Computed values

Q: What does SevenNet-0 (machine-learned potential) give for ZrTiO4 (space group I-4m2)?
A: The V/N is 13.4 Å3/atom.

Task: estimate the MACE-MPA-0 (machine-learned potential) result for PbHgS2 (space group R3m).
Answer: V/N 28.5 Å3/atom

Q: What does MACE-MPA-0 (machine-learned potential) give for Ba2YNbO6 (space group Fm-3m)?
A: The V/N is 15.7 Å3/atom.
In experiments on Ba2YNbO6 (Fm-3m), the volume is 14.99 Å³/atom (diffraction).

Task: estimate the DFT (r2SCAN) result for Li4AsP3Se8 (space group Cm).
Answer: V/N 22.0 Å3/atom

Q: What does PET-MAD-S 1.6 (machine-learned potential) give for Ga3P2Sb (space group P3m1)?
A: The V/N is 22.9 Å3/atom.

Task: estimate the DFT-PBEsol result for cubic potassium niobium oxide.
Answer: V/N 12.7 Å3/atom
As measured, KNbO3 (P4mm) has a volume of 12.98 Å³/atom (diffraction).

Q: What does DFT-PBEsol give for ordered Mg0.5Zn0.5Se (space group P3m1)?
A: The V/N is 24.2 Å3/atom.

Q: What does PET-OMAD-S (machine-learned potential) give for AuTlSe2 (space group I-4m2)?
A: The V/N is 24.3 Å3/atom.

Q: What does DFT (LDA) give for ordered Zr0.25Hf0.25Ti0.5O2 (space group Pm)?
A: The V/N is 18.3 Å3/atom.

Q: What does DFT (LDA) give for GeBiSbTe4 (space group R3m)?
A: The V/N is 30.3 Å3/atom.

Task: estimate the DFT-PBEsol result for ordered Mg0.5Hg0.5Se0.5Te0.5 (space group R3m).
Answer: V/N 30.5 Å3/atom

Task: estimate the MACE-MPA-0 (machine-learned potential) result for Bi2OSe2 (space group P4/nmm).
Answer: V/N 24.6 Å3/atom

Q: What does DFT (r2SCAN) give for HfScW2Mo2 (space group Imm2)?
A: The V/N is 18.1 Å3/atom.

Q: What does DFT (LDA) give for Mg4SiGe (space group P4/mmm)?
A: The V/N is 20.6 Å3/atom.

Task: estimate the PET-OMat-S (machine-learned potential) result for ordered Si0.5Ge0.5 (space group P-6m2).
Answer: V/N 22.0 Å3/atom

Task: estimate the PBE+D3(BJ) result for ZnIn2TeSe3 (space group Cm).
Answer: V/N 29.0 Å3/atom

Q: What does DFT-PBEsol give for ordered PbSe0.5S0.5 (space group P4/mmm)?
A: The V/N is 27.1 Å3/atom.

Q: What does DFT-PBE give for Zr2HfGeO8 (space group I-4)?
A: The V/N is 11.2 Å3/atom.

Task: estimate the DFT-PBEsol result for Li5ReO6 (space group C2/m).
Answer: V/N 8.6 Å3/atom
Experiment gives it a volume of 8.70 Å³/atom (diffraction).

Q: What does PBE+U give for CuAg3SO (space group R3m)?
A: The V/N is 20.6 Å3/atom.

Q: What does MACE-MPA-0 (machine-learned potential) give for Mg2LaNi (space group Cmcm) (remark: doubtful: it relaxed to a cell whose proportions differ from the given one's by over 8%)?
A: The V/N is 22.6 Å3/atom.
Experimentally, it has a volume of 22.75 Å³/atom (diffraction).

Q: What does DFT (LDA) give for zinc-blende gallium(III) antimonide (space group F-43m)?
A: The V/N is 27.8 Å3/atom.

Task: estimate the MACE-MPA-0 (machine-learned potential) result for TiNiGeSi (space group Pmn21).
Answer: V/N 13.7 Å3/atom

Task: estimate the PET-OMat-S+D3(BJ) (machine-learned potential) result for ordered Hf0.5Zr0.5SiS (space group Imma).
Answer: V/N 16.4 Å3/atom

Task: estimate the PET-MAD-S 1.6 (machine-learned potential) result for ordered In0.5Ga0.25Sc0.25N (space group I-4).
Answer: V/N 14.2 Å3/atom

Q: What does DFT-PBEsol give for ordered Mg0.8Cd0.2O (space group Immm)?
A: The V/N is 10.2 Å3/atom.

Q: What does PET-OMAD-S (machine-learned potential) give for Cd3In (space group Immm)?
A: The V/N is 22.6 Å3/atom.

Q: What does DFT-PBE give for Heusler MgNi2Sn?
A: The V/N is 14.7 Å3/atom.
In experiments on it, the volume is 14.17 Å³/atom (diffraction).

Task: estimate the PET-OMat-S (machine-learned potential) result for HfGeSi4N8 (space group Pm).
Answer: V/N 12.0 Å3/atom

Q: What does r2SCAN+D3(BJ) give for Se (space group C2)?
A: The V/N is 27.0 Å3/atom.
In experiments on Se (P21/c), the volume is 30.28 Å³/atom (diffraction).

Task: estimate the DFT-PBEsol result for Ca4Cl5F3 (space group P-43m).
Answer: V/N 20.5 Å3/atom

Task: estimate the PET-OMat-S (machine-learned potential) result for ordered Ga0.4Al0.6Sb (space group Cm).
Answer: V/N 30.2 Å3/atom